Task: estimate the revPBE result for perite PbBiO₂Cl.
Answer: theoretical band-gap energy 2.27 eV
As measured, it has an optical gap of 2.45 eV (at an unstated temperature, by diffuse reflectance, on a powder).

Task: estimate the vdW-DF2 result for marcasite-type osmium diantimonide.
Answer: theoretical band-gap energy 0.27 eV
When it is measured, the optical gap is 0.21 eV (at 298 K, by diffuse reflectance).

Task: estimate the HSE result for InBr3 (C2/m).
Answer: theoretical band-gap energy 3.96 eV

Task: estimate the LDA result for cotunnite-type tin(II) chloride.
Answer: theoretical band-gap energy 2.85 eV
Measurements on it find a band gap of 3.9 eV (300 K, diffuse reflectance).

Q: What does SCAN give for YAB (yttrium aluminum borate)?
A: The theoretical band-gap energy is 6.10 eV.
Experimentally, it has an optical gap of 7.29 eV (vacuum-ultraviolet transmission cutoff).

Task: estimate the r2SCAN+rVV10, corrected for spin-orbit coupling result for half-Heusler yttrium platinum antimonide.
Answer: theoretical band-gap energy 0.34 eV
Experimentally, it has a band gap of 0.16 eV (high-temperature resistivity).

Task: estimate the HSE06 with spin-orbit coupling result for K2Au2SnS4 (P-1) (on the r2SCAN+rVV10 structure).
Answer: theoretical band-gap energy 2.61 eV
Experimentally, K2Au2SnS4 (P-1) has a band gap of 2.78 eV.

Task: estimate the vdW-DF2 result for CZTSe (Cu₂ZnSnSe₄) (#121).
Answer: theoretical band-gap energy 0.00 eV
Experiment gives Cu2ZnSnSe4 (I-4) a band gap of 1.0 eV (direct).

Q: What does B3LYP give for SnNb2O6 (C2/c)?
A: The theoretical band-gap energy is 3.28 eV.
In the lab, SnNb2O6 (C2/c) shows an optical gap of 2.33 eV (roughly, with about 2.45 eV in most powders from a flux, at an unstated temperature, by diffuse reflectance).

Q: What does vdW-DF2 give for Ir2S3 (Pbcn)?
A: The theoretical band-gap energy is 0.57 eV.

Q: What does r2SCAN0 give for rock-salt lanthanum phosphide?
A: The theoretical band-gap energy is 0.90 eV.

Task: estimate the LAK result for cubanite (CuFe₂S₃) (#62).
Answer: theoretical band-gap energy 0.95 eV